Simulation summary

NBT in P4mm by r2SCAN meta-GGA → crystal density 5.58 g/cm^3, decomposition energy (negative if stable) 14 meV per atom, crystal binding energy relative to isolated atoms 5.61 eV/atom [expt.: Na0.5Bi0.5TiO3 (alloy, rhombohedral perovskite, R3c): density = 6.01 g/cm³ (ceramic, X-ray density, powder XRD Rietveld)]
TlCuFe2O4 in C2/m by r2SCAN meta-GGA → volume 16.1 Å³/atom
TiCoH in Pmma by r2SCAN meta-GGA → crystal density 6.22 g/cm^3, decomposition energy (negative if stable) 18 meV per atom, crystal binding energy relative to isolated atoms 4.31 eV/atom, N(EF) 0.22 per eV per atom
Re5Os2B4 in R3m by r2SCAN meta-GGA → crystal density 17.64 g/cm^3, decomposition energy (negative if stable) 65 meV per atom, crystal binding energy relative to isolated atoms 7.39 eV/atom, N(EF) 0.41 per eV per atom
CsAgBrCl2 in I4/mmm by HSEsol → volume 29.5 Å³/atom
dicalcium aluminosilicate in P21 by r2SCAN meta-GGA → magnetic moment 0.00 Bohr magnetons per atom
NSF in P1 by r²SCAN+D4 → volume 17.8 Å³/atom
Li2NdGa in Fm-3m by r2SCAN meta-GGA → modulus of elasticity in shear 31.7 GPa, E-modulus 77.5 GPa
silicon diarsenide in P3 by r²SCAN+rVV10 → volume 22.5 Å³/atom [expt.: SiAs2 (Pa-3): volume = 18.21 Å³/atom (diffraction)]
Co2ZnGeSi in P3m1 by r2SCAN meta-GGA → modulus of elasticity in shear 79 GPa, E-modulus 207 GPa
MnFe(CN)6 in Fm-3m by r2SCAN meta-GGA → maximum atomic magnetic moment μ_max 2.19 Bohr magnetons, volume magnetization μ0M 0.14 T, min(E_non-FM) − EFM 13 meV per magnetic atom
PrCo3B2 in P6/mmm by GGA-PBE → crystal density 8.21 g/cm^3, decomposition energy (negative if stable) 62 meV per atom, N(EF) 0.58 per eV per atom